{"formula": "ordered GaSe0.75S0.25", "sg": "P3m1", "case": "-3.6% biaxial (0001) strain at constant perpendicular cell length", "xc": "PBE+D3(BJ)", "remark": "without LO-TO splitting", "highest phonon wavenumber at q = 0 (without LO–TO splitting) [cm-1]": 348, "measured": "unstrained GaSe0.75S0.25 (alloy, P-6m2): highest zone-centre phonon 324.9 cm⁻¹ (300 K, Raman scattering)"}
{"formula": "MnCaTe2", "sg": "C2/m", "case": "-1.5% axial strain in the [010] direction", "xc": "GGA-PBE", "maximum local spin moment [μB]": 4.251, "energy relative to the unstrained structure [meV/atom]": 1.248, "stress along the uniaxial loading direction (positive for tension) [GPa]": -0.915}
{"formula": "PtS2", "sg": "P-3m1", "case": "+1.6% biaxial strain in the (0001) plane", "xc": "DFT-LDA", "energy relative to the unstrained structure [meV/atom]": 6.832, "direction-averaged in-plane stress σ_ip (positive for tension) [GPa]": 4.309}
{"formula": "AlAuTe2", "sg": "R-3m", "xc": "PET-OMAD-S (machine-learned potential)", "Voigt–Reuss–Hill shear modulus [GPa]": 24.50, "Hill-averaged Young's modulus [GPa]": 66.74, "elastic stiffness c11 [GPa]": 115.8, "elastic stiffness c12 [GPa]": 55.85, "elastic stiffness c13 [GPa]": 70.03, "elastic stiffness c33 [GPa]": 100.9}
{"formula": "Rb3Sb", "sg": "Fm-3m", "case": "at a pressure of 2 GPa", "xc": "r2SCAN meta-GGA", "mean atomic volume [A^3/atom]": 38.4}
{"formula": "Sc3BN4", "sg": "Pm", "case": "at a pressure of 3 GPa", "xc": "GGA-PBEsol", "unit-cell edge length a [angstrom]": 4.530, "lattice parameter b [angstrom]": 3.564, "lattice constant c [angstrom]": 11.54, "D_calc [g/cm^3]": 3.597, "average distance from each atom to its closest neighbor [angstrom]": 1.832, "shortest B nearest-neighbour distance [angstrom]": 1.426}
{"formula": "CoCO3", "sg": "R-3c", "xc": "CHGNet 0.3.0 (machine-learned potential)", "lowest optical phonon frequency at Γ (imaginary shown as negative) [cm-1]": 67.46}
{"formula": "CuSe", "sg": "F-43m", "xc": "GGA-PBEsol", "D_calc [g/cm^3]": 5.987, "average distance from each atom to its closest neighbor [angstrom]": 2.342, "unit-cell edge length a [angstrom]": 5.408, "mean bond length between the Se site and its 4 nearest neighbours [angstrom]": 2.342, "measured": "CuSe (P63/mmc): density 5.99 g/cm³ (298 K)"}
{"formula": "NbSe2", "case": "2D sheet", "xc": "GGA-PBE", "remark": "without LO-TO splitting", "highest phonon wavenumber at q = 0 (without LO–TO splitting) [cm-1]": 286}
{"formula": "double perovskite Cs2AgInF6", "sg": "Fm-3m", "xc": "GGA-PBEsol", "calculated minimum direct band gap [eV]": 1.937}
{"formula": "ordered In0.5Ga0.5N", "sg": "Cm", "xc": "PBE0@PBE", "calculated minimum direct band gap [eV]": 2.296, "measured": "In0.5Ga0.5N (alloy, wurtzite, P63mc): band gap 1.75 eV (film, 295 K, optical absorption)"}
{"formula": "wurtzite CdS", "sg": "P63mc", "xc": "GGA-PBE", "calculated E_gap [eV]": 1.03, "measured": "band gap 2.42 eV (wurtzite, at Γ)"}
{"formula": "FeMoPBi", "sg": "P3m1", "case": "sheared by +3.38% between the [0001] and [1-100] axes", "xc": "GGA-PBE", "remark": "doubtful: it includes the strain energy of another functional's geometry", "energy relative to the unstrained structure [meV/atom]": 5.146}
{"formula": "Ti5CN4", "sg": "R-3m", "xc": "PET-OMAD-S (machine-learned potential)", "ΔE_f [eV/atom]": -1.78}
{"formula": "Mo3WSe3Te5", "sg": "Pm", "case": "ε_biax = -1.5% in the (001) plane", "xc": "GGA-PBE", "density of states within about 0.4 eV of the Fermi energy [states/eV per atom]": 0.304}
{"formula": "Ag2ReCl6", "sg": "R-3", "xc": "rVV10", "remark": "not the ground state", "mean atomic volume [A^3/atom]": 23.3, "measured": "volume 23.19 Å³/atom (293 K, diffraction)"}
{"formula": "ScCl3", "sg": "R-3", "xc": "r²SCAN+rVV10", "mean atomic volume [A^3/atom]": 25.5, "measured": "volume 26.11 Å³/atom (293 K, diffraction)"}
{"formula": "InSn", "sg": "P63/mmc", "xc": "GGA-PBEsol", "ΔE_f [eV/atom]": 0.08}
{"formula": "Ge5SiN8", "sg": "F-43m", "case": "-2% biaxial strain in the (001) plane", "xc": "PET-OMat-S (machine-learned potential)", "mean atomic volume [A^3/atom]": 9.7}
{"formula": "Pb6S3Se2Te", "sg": "P4/mmm", "case": "at a pressure of 1 GPa", "xc": "GGA-PBE", "calculated E_gap [eV]": 0.32}
{"formula": "Hg2Pb3Te5", "sg": "C2/m", "xc": "vdW-DF-cx", "mean atomic volume [A^3/atom]": 31.5}
{"formula": "RhO2", "sg": "I41/amd", "xc": "GGA-PBE", "ΔE_f [eV/atom]": -0.56, "measured": "RhO2 (P42/mnm): formation enthalpy -244.9 kJ/mol, or -0.8462 eV/atom (powder, 298.15 K, solid-state EMF cell)"}
{"formula": "MgGeN2", "sg": "R-3m", "case": "ε_biax = -1% in the (0001) plane", "xc": "HSE06@PBE", "calculated E_gap [eV]": 3.71, "measured": "MgGeN2 (Pna21): band gap 4.28 eV (film, optical transmittance)"}
{"formula": "phenacite-type Ge3N4", "case": "ε_biax = +2% in the (0001) plane", "xc": "r²SCAN+D3(BJ)", "conduction-band effective mass [m_0]": 0.24}
{"formula": "Al2O3", "sg": "R3m", "case": "+2.4% axial strain in the [0001] direction", "xc": "GGA-PBEsol", "lowest optical phonon frequency at Γ (imaginary shown as negative) [cm-1]": 220.2}
{"formula": "OsPSb", "sg": "Pmn21", "case": "lattice parameters set to OsPAs values", "xc": "GGA-PBE", "average distance from each atom to its closest neighbor [angstrom]": 2.323, "mean bond length between the Sb site and its 4 nearest neighbours [angstrom]": 2.551}
{"formula": "PdCoOSe", "sg": "R3m", "xc": "GGA-PBEsol", "density of states within about 0.2 eV of the Fermi energy [states/eV per atom]": 0.729, "avg. Fermi velocity v_F [10⁵ m/s]": 1.947}
{"formula": "VTiC2", "sg": "R-3m", "xc": "PBEsol+SOC", "density of states within about 0.2 eV of the Fermi energy [states/eV per atom]": 0.409, "avg. Fermi velocity v_F [10⁵ m/s]": 4.177}
{"formula": "MnLiO2", "sg": "P2/c", "case": "at a pressure of 4 GPa", "xc": "PBE0", "calculated E_gap [eV]": 4.04}
{"formula": "AuYO2", "sg": "P63/mmc", "case": "ε_biax = +1.5% in the (0001) plane", "xc": "DFT-LDA", "direction-averaged optical dielectric constant": 5.437, "directionally averaged long-wavelength refractive index": 2.332, "refractive index difference n_e − n_o": -0.073}
{"formula": "ordered CsCl0.5Br0.5", "sg": "P4/mmm", "case": "ε_biax = +3% in the (001) plane", "xc": "GGA-PBEsol", "total (electronic + ionic) dielectric constant": 11.7}
{"formula": "CaCu5-type Co5Y", "case": "ε_biax = +2.25% in the (0001) plane", "xc": "PET-OMat-S (machine-learned potential)", "mean atomic volume [A^3/atom]": 14.1, "measured": "unstrained Co5Y (P6/mmm): volume 13.88 Å³/atom (diffraction)"}